Simulation summary

[r2SCAN+rVV10] Ca2N2Zn (#139): net spin moment = 0.00 μB/atom
[r2SCAN+rVV10] BMoTi (#63), (150) face: surface formation energy = 3.27 J m⁻²
[DFT-HSE06] M-type lutetium orthotantalate (#15): calculated lowest direct bandgap = 5.91 eV, density = 9.78 g cm⁻³, signed distance to the hull of all other phases (positive above) = 8 meV per atom [observed: LuTaO4 (phase not stated): density = 9.75 g/cm³]
[the study of a defect (r2SCAN+rVV10, against HSE06's band edges)] ordered Cd0.875Zn0.125Te (#216), Na_Cd: defect formation energy at mid-gap under the most favorable growth conditions = 0.56 eV, formation energy of the defect on its preferred site (Fermi level at midgap, most favourable chemical potentials) = 0.56 eV
[RPBE] BaS3Te (#62), (011) face (remark: relaxed again to a volume 12% larger than its try's): H adsorption energy (RPBE) = 0.51 eV
[r2SCANh] GeO48Sn8Ti15 (#5): calculated energy gap = 3.34 eV
[DFT-r2SCAN] Ni3P4Sc2 (#64), (111) face, NM calculation: surface formation energy = 0.90 J m⁻²
[DFT-r2SCAN] PtIn2 (Fm-3m): V/N = 21.9 Å³ per atom [observed: volume = 21.37 Å³/atom (diffraction)]
[HSEsol] Bi11O48PSc12 (#5): calculated energy gap = 2.73 eV
[DFT-r2SCAN] Ag8Zn3Sc4TiF28 (Pm), (12-1) surface: surface formation energy = 0.34 J m⁻²
[DFT-HSE06] Ba3La4O9 (#146): calculated energy gap = 4.38 eV
[r2SCAN+rVV10] Al31Bi16PdSb16 (#5): density = 5.32 g cm⁻³, signed distance to the hull of all other phases (positive above) = 69 meV per atom, cohesive energy (E_coh) = 3.30 eV per atom
[HSE06+D3] Ag2BeS4Sn (#82): net spin moment = 0.00 μB/atom
[DFT-r2SCAN] B2O6PbTi (#148): ΔH_f = -2.58 eV per atom
[DFT-PBEsol] BrSe15Zn16 (#8), (001) face: surface formation energy = 0.29 J m⁻²
[DFT-r2SCAN] Bi16MoO48Y15 (#146) (remark: the magnetic order is undecided): max. atomic moment = 1.71 μ_B, magnetization = 0.03 T, ferromagnetic stabilization energy relative to the lowest competing magnetic order = 0.0 meV per magnetic atom
[DFT-r2SCAN] AlMn3Nb2 (#194): bulk modulus = 113 GPa
[DFT-r2SCAN] ordered Sc0.125Al0.875N (#8), (010) face: surface formation energy = 3.23 J m⁻²
[DFT-r2SCAN] O6Ru2Sr (#162), neutral V_O: vacancy-induced Δμ_tot = 0.00 μ_B
[DFT-r2SCAN] CuORb (#139): V/N = 21.8 Å³ per atom [observed: volume = 22.04 Å³/atom (diffraction)]
[DFT-r2SCAN] TbPdGa (Pnma): ΔH_f = -0.95 eV per atom
[DFT-r2SCAN] Al3CoHf2 (#194): max. atomic moment = 1.20 μ_B, magnetization = 0.21 T, unsigned degree of spin polarisation at E_F = 68 %, ferromagnetic stabilization energy relative to the lowest competing magnetic order = 43 meV per magnetic atom
[a hydrogen-like model (on r2SCAN's band mass)] ordered CdGeAs0.5P1.5 (#5), Ga_Ge (remark: a hydrogen-like estimate): acceptor CTL w.r.t. VBM = 0.02 eV, trap depth of the deepest defect level, relative to the nearest band edge = 0.02 eV
[G₀W₀@r2SCAN (with r2SCAN's spin-orbit coupling added)] B-Ta2O5 (C2/c): calculated min. direct gap (G0W0, incl. SOC) = 5.14 eV, calculated difference between the direct and fundamental band gaps (G0W0+SOC) = 0.17 eV